Computed values

## C16H4Cl4N4 in P-1, #2
r2SCAN+rVV10 results
theoretical band gap: 1.69 eV

## SrZn2Sn2 in P21/m, #11
HSE06 results
theoretical band gap: 0.00 eV

## BaAu2HfTe4 in I222
HSE06 results
theoretical band gap: 1.80 eV

## Ti2ZrS2Se4 in P3m1, #156
HSE06+D3(BJ) results
theoretical band gap: 0.47 eV

## Ti2FePdSb2 in I-42d, #122, pressure: 2.5 GPa
r²SCAN results
theoretical band gap: 0.86 eV

## C14H24Pb2 in C2/m, #12
TASK results
theoretical band gap: 5.16 eV

## FeZrPb in Ima2, #46
GGA-PBEsol results
theoretical band gap: 0.00 eV

## hcp Pt in P63/mmc
HSE06 results
theoretical band gap: 0.00 eV
measured: Pt (Fm-3m): band gap = 0 eV (a metal, no gap)